{"formula": "YVB4", "sg": "Pbam, No. 55", "xc": "the RPA on formation and cohesion (on PBEsol's orbitals)", "random-phase-approximation (RPA) formation energy [eV atom⁻¹]": -0.76, "RPA cohesive energy [eV atom⁻¹]": 5.93}
{"formula": "Ti3NH4", "sg": "R-3m, No. 166", "xc": "the RPA on formation and cohesion (on PBE's orbitals)", "random-phase-approximation (RPA) formation energy [eV atom⁻¹]": -0.80, "RPA cohesive energy [eV atom⁻¹]": 4.24}
{"formula": "CuS2", "sg": "Pnnm", "xc": "the RPA on formation and cohesion (on PBEsol's orbitals)", "random-phase-approximation (RPA) formation energy [eV atom⁻¹]": -0.15, "RPA cohesive energy [eV atom⁻¹]": 3.02}
{"formula": "CaNiH3", "sg": "Pm-3m, No. 221", "xc": "the RPA on formation and cohesion (on PBE's orbitals)", "random-phase-approximation (RPA) formation energy [eV atom⁻¹]": -0.39, "RPA cohesive energy [eV atom⁻¹]": 2.89}
{"formula": "SiN", "sg": "P-3m1, No. 164", "xc": "the RPA on formation and cohesion (on PBEsol's orbitals)", "random-phase-approximation (RPA) formation energy [eV atom⁻¹]": -0.69, "RPA cohesive energy [eV atom⁻¹]": 5.27}
{"formula": "ScHCl2", "sg": "P6_3/mmc, No. 194", "xc": "the RPA on formation and cohesion (on PBEsol's orbitals)", "random-phase-approximation (RPA) formation energy [eV atom⁻¹]": -1.75, "RPA cohesive energy [eV atom⁻¹]": 3.77}
{"formula": "Cu3Au-type TiPt3", "xc": "the RPA on formation and cohesion (on PBEsol's orbitals)", "remark": "from hcp Ti", "random-phase-approximation (RPA) formation energy [eV atom⁻¹]": -0.89}
{"formula": "NiBe", "sg": "Pm-3m, No. 221", "xc": "the RPA on formation and cohesion (on PBE's orbitals)", "random-phase-approximation (RPA) formation energy [eV atom⁻¹]": -0.44, "RPA cohesive energy [eV atom⁻¹]": 4.01}
{"formula": "LiSrAs", "sg": "P6_3/mmc, No. 194", "xc": "the RPA on formation and cohesion (on PBEsol's orbitals)", "random-phase-approximation (RPA) formation energy [eV atom⁻¹]": -1.16, "RPA cohesive energy [eV atom⁻¹]": 3.09}
{"formula": "YGaGe", "sg": "P3m1, No. 156", "xc": "the RPA on formation and cohesion (on PBEsol's orbitals)", "random-phase-approximation (RPA) formation energy [eV atom⁻¹]": -0.71, "RPA cohesive energy [eV atom⁻¹]": 4.16}
{"formula": "VP2", "sg": "C2/m", "xc": "the RPA on formation and cohesion (on PBEsol's orbitals)", "random-phase-approximation (RPA) formation energy [eV atom⁻¹]": -0.64, "RPA cohesive energy [eV atom⁻¹]": 4.56}
{"formula": "Li2SrCa2O4", "sg": "R-3m, No. 166", "xc": "the RPA on formation and cohesion (on PBEsol's orbitals)", "random-phase-approximation (RPA) formation energy [eV atom⁻¹]": -2.72, "RPA cohesive energy [eV atom⁻¹]": 4.61}
{"formula": "La2PtSi2", "sg": "Cm, No. 8", "xc": "the RPA on formation and cohesion (on PBEsol's orbitals)", "random-phase-approximation (RPA) formation energy [eV atom⁻¹]": -0.94}
{"formula": "anti-Ruddlesden–Popper Ca4As2O", "xc": "the RPA on formation and cohesion (on PBEsol's orbitals)", "random-phase-approximation (RPA) formation energy [eV atom⁻¹]": -1.86, "RPA cohesive energy [eV atom⁻¹]": 3.87}
{"formula": "rock-salt YSb", "sg": "Fm-3m, No. 225", "xc": "the RPA on formation and cohesion (on PBEsol's orbitals)", "random-phase-approximation (RPA) formation energy [eV atom⁻¹]": -1.33, "RPA cohesive energy [eV atom⁻¹]": 4.70, "measured": "formation enthalpy -249.3 kJ/mol (powder, high-temperature direct synthesis calorimetry), cohesive energy 911 kJ/mol (heats of formation)"}
{"formula": "Rb2LiInF6", "sg": "Fm-3m", "xc": "the RPA on formation and cohesion (on PBEsol's orbitals)", "remark": "from fcc In", "random-phase-approximation (RPA) formation energy [eV atom⁻¹]": -2.92}
{"formula": "CrB-type NbB", "xc": "the RPA on formation and cohesion (on PBEsol's orbitals)", "random-phase-approximation (RPA) formation energy [eV atom⁻¹]": -0.85}
{"formula": "Mg2NiRu3Sn2", "sg": "R3m, No. 160", "xc": "the RPA on formation and cohesion (on PBEsol's orbitals)", "remark": "from white Sn", "random-phase-approximation (RPA) formation energy [eV atom⁻¹]": -0.23}
{"formula": "Sc5Si3", "sg": "P6_3/mcm, No. 193", "xc": "the RPA on formation and cohesion (on PBEsol's orbitals)", "random-phase-approximation (RPA) formation energy [eV atom⁻¹]": -0.79, "RPA cohesive energy [eV atom⁻¹]": 4.68, "measured": "formation enthalpy -719.1 kJ/mol (solute-solvent drop calorimetry at 1473 K)"}
{"formula": "ZrAl", "sg": "P4/mmm", "xc": "the RPA on formation and cohesion (on PBEsol's orbitals)", "remark": "from hcp Zr", "random-phase-approximation (RPA) formation energy [eV atom⁻¹]": -0.47, "measured": "ZrAl (Cmcm): formation enthalpy -85 kJ/mol"}
{"formula": "CaPtSi", "sg": "P2_13, No. 198", "xc": "the RPA on formation and cohesion (on PBEsol's orbitals)", "random-phase-approximation (RPA) formation energy [eV atom⁻¹]": -0.92}
{"formula": "α-Li3N", "xc": "the RPA on formation and cohesion (on PBEsol's orbitals)", "random-phase-approximation (RPA) formation energy [eV atom⁻¹]": -0.43, "RPA cohesive energy [eV atom⁻¹]": 2.73, "measured": "formation enthalpy -164.4 kJ/mol (298 K)"}
{"formula": "ScNiC2", "sg": "P4/nmm, No. 129", "xc": "the RPA on formation and cohesion (on PBEsol's orbitals)", "random-phase-approximation (RPA) formation energy [eV atom⁻¹]": -0.34}
{"formula": "ZrPt", "sg": "Pm-3m, No. 221", "xc": "the RPA on formation and cohesion (on PBEsol's orbitals)", "remark": "from hcp Zr", "random-phase-approximation (RPA) formation energy [eV atom⁻¹]": -0.95, "measured": "ZrPt (Cmcm): formation enthalpy -190 kJ/mol"}